First-principles data

γ-CuTi-type ZrAg, at 6 gigapascals by MEAM (force field) -> volume per atom 19.0 Å^3/atom [observed: ZrAg (P4/nmm) at ambient pressure: volume 19.85 Å³/atom (diffraction)]